Calculated properties

TaPbSe2 (space group P-6m2)
functional: HSE06 hybrid DFT
theoretical energy band gap: 0.0 eV
experiment: band gap 0 eV (a metal, no gap)

Li7AgO4 (space group P-43m)
functional: HSE06 hybrid DFT
theoretical energy band gap: 4.1 eV

Sr2O5I (space group C2)
functional: vdW-DF3-opt1
theoretical energy band gap: 0.0 eV

Mg2ZnO3 (space group Cmc21)
functional: BEEF-vdW
theoretical energy band gap: 2.6 eV

ScZrMn4 (space group F-43m)
functional: HSE06 hybrid DFT
theoretical energy band gap: 0.0 eV

LiGaC (space group F-43m), in the unit cell of LiAlC
functional: DFT-LDA
theoretical energy band gap: 1.1 eV

WRh (space group P4/nmm), in the unit cell of WAg
functional: HSE06 hybrid DFT
theoretical energy band gap: 0.0 eV
experiment: unstrained WRh (phase not stated): band gap 0 eV (a metal, no gap)

Sr2YNbO6 (space group C2/m)
functional: r2SCAN meta-GGA
theoretical energy band gap: 3.8 eV
experiment: Sr2YNbO6 (P21/c): band gap 3.9 eV (powder, diffuse reflectance)

SmAs2O4Br (space group P4/mmm)
functional: DFT (PBEsol)
theoretical energy band gap: 0.0 eV

ordered Sn0.25Si0.75 (space group Pmmn)
functional: SCAN0
theoretical energy band gap: 1.6 eV

monoclinic aluminum orthoniobate (space group C2/m), under biaxial strain of -1% in the (001) plane
functional: revPBE0
theoretical energy band gap: 5.9 eV

TiMo4AlC2 (space group P-6m2), in the unit cell of TiNb4AlC2
functional: optB86b-vdW
theoretical energy band gap: 0.0 eV

NiCu (space group P-6m2), in the unit cell of PdCu
functional: AM05
theoretical energy band gap: 0.0 eV

AuCoO2 (space group R-3m)
functional: HSE06 hybrid DFT
theoretical energy band gap: 1.4 eV

SnS (stannous sulfide) (space group Pnma), +2.4% uniaxial deformation along [001]
functional: optB86b-vdW
theoretical energy band gap: 0.7 eV
experiment: unstrained SnS (orthorhombic, Pnma): band gap 1.08 eV

MnHgS2 (space group P3m1)
functional: PBEsol+DMFT
theoretical energy band gap: 1.2 eV

Pb2SnSTe2 (space group P3m1)
functional: vdW-DF3-opt2
theoretical energy band gap: 0.3 eV

Ba3In2O6 (space group I4/mmm)
functional: HSE06 hybrid DFT
theoretical energy band gap: 2.1 eV
experiment: band gap 2.8 eV (tetragonal, powder)

InPS2Se2 (space group C2)
functional: N12
theoretical energy band gap: 1.9 eV

CaAg2GaS4 (space group I-42m), on the lattice of SrAg2GaS4
functional: WC
theoretical energy band gap: 0.0 eV

Li2CN2 (dilithium cyanamide) (space group I4/mmm)
functional: B3PW91
theoretical energy band gap: 5.5 eV

Sr2GeSe4 (space group P2_1/m)
functional: r2SCANh
theoretical energy band gap: 2.4 eV
experiment: Sr2GeSe4 (Ama2): band gap 2.0 eV (optical)

ordered TiW0.5Mo0.5SSe3 (space group Pmm2), under biaxial strain of +1% in the (010) plane
functional: vdW-DF-cx
theoretical energy band gap: 0.0 eV

Pb4SSe2Te (space group R3m), at 1.5 GPa
functional: r2SCAN meta-GGA
theoretical energy band gap: 0.7 eV

ordered GeS0.2Se0.6Te0.2 (space group R3m), under biaxial strain of +0.5% in the (0001) plane
functional: HSEsol
theoretical energy band gap: 0.5 eV

CaY2Pt2Au (space group I4mm)
functional: HSE06 hybrid DFT
theoretical energy band gap: 0.0 eV

B2 MnPd (space group Pm-3m)
functional: HSE03
remark: not the ground state
theoretical energy band gap: 0.0 eV
experiment: MnPd (P4/mmm): band gap 0 eV (metallic, no gap)

RbSnH (space group P2_1/m)
functional: HISS+SOC
theoretical energy band gap: 1.1 eV

ordered In0.25Ga0.75As0.5Sb0.25P0.25 (space group Pm)
functional: r2SCAN+rVV10
theoretical energy band gap: 0.0 eV

MnGa2S4 (manganese gallium sulfide) (space group I-4), under biaxial strain of +3% in the (001) plane
functional: r2SCAN+rVV10
theoretical energy band gap: 2.0 eV
experiment: unstrained MnGa2S4 (I-4): band gap 3.75 eV (single crystal, along c, spectroscopic ellipsometry)

TiSi2 (space group Cmcm), on the lattice of ZrSi2
functional: HSE12s+SOC
theoretical energy band gap: 0.0 eV
experiment: unstrained TiSi2 (C49, Cmcm): band gap 0 eV (metallic, no gap)

BaAl2O4 (barium aluminum oxide) (space group Ama2), under biaxial strain of -1% in the (001) plane
functional: DD-RSH-CAM
theoretical energy band gap: 7.8 eV
experiment: unstrained BaAl2O4 (P63): band gap 5.8 eV (approximate)